Within PET-MAD-S 1.6 (machine-learned potential), In2AlAsN4 (space group Pm) is found to have a minimum optical phonon frequency ω_min at the Γ point (imaginary modes negative) of 79.48 cm^-1.

Within mBEEF, Sn4S3Te (space group #38) ((100)-plane biaxial strain: +0.8%) is found to have a cell volume per atom of 27.7 Å3/atom.

LaTlSe2 (space group #166) was studied in GW (G₀W₀@PBE), where its calculated E_g^dir equals 3.760 eV.

CrFeH (space group #51) (+1.5% equibiaxial strain in (100), other strain components zero) was studied in HSE06, where its calculated bandgap energy equals 0.00 eV.

C10H16N2O3S4 (space group #15) was studied in rVV10, where its E_form equals -0.22 eV/atom.

Within PBEsol, TiW2 (space group #227) is found to have a cell volume per atom of 16.9 Å3/atom.

Ti3AsO2 (space group #164) (at the lattice parameters of Ti3PO2) was studied in r2SCAN+rVV10, where its density of states within about 0.2 eV of the Fermi energy equals 0.737 states/eV per atom.

Within SevenNet-0+D3(BJ) (machine-learned potential), oxammite (C2H10N2O5) ((100)-plane biaxial strain: +1.6%) is found to have a strain energy of 0.764 meV atom⁻¹ and a half-trace of the in-plane stress tensor (compression negative) of 0.927 GPa.

Zr2Pd2InP (space group #122) ((100)-plane biaxial strain: +1.5%) was studied in r2SCAN, where its absorption edge at α = 10 μm⁻¹ equals 1.313 eV, its optical reflectivity at a wavelength of 589 nm equals 50.21 %, its index of refraction at 589 nm equals 4.757, its extinction coefficient κ (λ = 589 nm) equals 2.253, its index of refraction at 193 nm equals 1.898 and its extinction coefficient κ (λ = 193 nm) equals 2.381.

Within HSE06, PbGe4SiN8 (space group I-4) is found to have a lattice constant a of 6.881 angstrom, a c-axis length of 6.962 angstrom, a crystallographic density D_x of 6.427 g/cm^3, a ⟨d_NN⟩ of 1.815 angstrom, a minimum first-shell distance around Ge of 1.800 angstrom and a longest center-to-vertex distance in the Ge coordination polyhedron of 1.910 angstrom.

keatite (SiO2) (uniaxial strain ε = -3% along [110]) was studied in PET-OMat-S (machine-learned potential), where its cell volume per atom equals 14.6 Å3/atom. When unstrained SiO2 (P41212) is measured, the volume is 13.34 Å³/atom (diffraction).

Within PET-OMat-S (machine-learned potential), Hf2MnIr2NiAl2 (space group P-4m2) is found to have an arithmetic mean of the Voigt and Reuss shear moduli of 72.07 GPa, a VRH Young's modulus of 191.1 GPa, an elastic constant C11 of 287.7 GPa, an elastic constant C12 of 118.3 GPa, an elastic constant C13 of 143.6 GPa and an elastic constant C33 of 260.8 GPa.

Within LAK, Ba2Ag4InSi3 (space group #115) is found to have a cell volume per atom of 24.5 Å3/atom.

ZrTe5 (space group Cmcm) (-1% biaxial strain in the (001) plane) was studied in r2SCAN+D3(BJ), where its lattice constant a equals 3.976 angstrom, its lattice parameter b equals 14.60 angstrom, its c-axis length equals 13.73 angstrom, its crystallographic density D_x equals 6.080 g/cm^3, its ⟨d_NN⟩ equals 2.880 angstrom and its minimum first-shell distance around Te equals 2.760 angstrom. Measurements on ZrTe5 (Cmcm) find a = 3.96, b = 14.5, c = 13.78 Å (powder X-ray diffraction, on the paper's own axes). Measurements on unstrained ZrTe5 (Cmcm) find a density of 6.102 g/cm³ (X-ray lattice constants).

Within HSE06, InS (space group #139) (at a pressure of 1.5 GPa) is found to have a calculated E_g^dir of 1.879 eV. In experiments on InS (orthorhombic, Pnnm) at ambient pressure, the smallest direct gap is 2.58 eV (single crystal, 10 K, optical absorption).

Within PET-OMat-S+D3(BJ) (machine-learned potential), Ga3Al3P4N2 (space group #156) is found to have an E_form of -0.46 eV/atom.

Within PBEsol, Pb2FeNbO6 (space group #225) (uniaxial strain ε = +2.4% along [110]) (remark: not the ground state) is found to have a spin polarization near the Fermi level of -4.42 %, a largest local spin magnetic moment μ_spin of 3.872 Bohr magnetons, a strain energy of 3.552 meV atom⁻¹ and a uniaxial stress (tension positive) of 4.099 GPa. Measurements on unstrained PbFe0.5Nb0.5O3 (alloy, rhombohedral perovskite, R3) find an ordered moment of 2.55 μB (polycrystal, for Fe, 4.2 K, neutron diffraction).

Within r2SCAN, MgZnLa2Sn2 (space group #71) is found to have a cell volume per atom of 27.7 Å3/atom.

Within r2SCAN, LiAgMoO4 (space group #82) is found to have a calculated bandgap energy of 3.20 eV.

Within rev-vdW-DF2, Sc4Sb2Se9 (space group Cm) is found to have a cell volume per atom of 25.0 Å3/atom.

Within r2SCAN, ThTlCuSe3 (space group #63) is found to have an E_form of -1.25 eV/atom.

Within PBEsol, InFeIr2 (space group #225) is found to have a bulk elastic modulus of 226 GPa.

Within rev-vdW-DF2, Sn5SiC4 (space group #160) is found to have a density of states within about 0.2 eV of the Fermi energy of 0.387 states/eV per atom.

Ga2TeSe4 (space group #87) (uniaxial strain ε = -1% along [001]) was studied in HSE06, where its lattice constant a equals 7.698 angstrom, its c-axis length equals 6.386 angstrom, its crystallographic density D_x equals 5.116 g/cm^3, its ⟨d_NN⟩ equals 2.482 angstrom, its minimum first-shell distance around Ga equals 2.427 angstrom and its longest center-to-vertex distance in the Ga coordination polyhedron equals 2.427 angstrom.

Within r2SCAN+SOC, Hf2Ge (space group #140) ((110)-plane biaxial strain: -1.6%) is found to have a cell volume per atom of 18.7 Å3/atom.

W3VCrN5 (space group R3m) (at 1.5 GPa) was studied in PBEsol (remark: not the ground state), where its volumetric change equals -0.424 %.

Within PBEsol+DMFT, Heusler MnCo2Sn (uniaxial strain ε = +1% along [110]) is found to have a calculated bandgap energy of 0.00 eV.

Pb3O4 (space group #55) was studied in r2SCAN, where its E_form equals -1.17 eV/atom. As measured, Pb3O4 (red lead, P42/mbc) has a formation enthalpy of -171.7 kcal/mol (298 K).

Within PBEsol, Rh2Co3 (space group I4/mmm) (at 2 GPa) (remark: doubtful) is found to have a magnetic moment of 1.00 μB per atom.

Mn2PtIn3 (space group #123) (at the lattice parameters of Mn2NiIn3) was studied in PBEsol+DMFT, where its largest long-lived d-shell local moment in the paramagnetic state equals 3.314 Bohr magnetons and its max. d-shell μ_inst equals 3.495 Bohr magnetons.

Within r2SCAN, MoB (space group #141) (uniaxial strain ε = -4.5% along [001]) is found to have a calculated bandgap energy of 0.00 eV. Measurements on unstrained MoB (α, I41/amd) find a band gap of 0 eV (metallic, no gap).

Within rSCAN, CdGa2O4 (space group P-42m) is found to have a CBM effective mass of 0.27 m_0.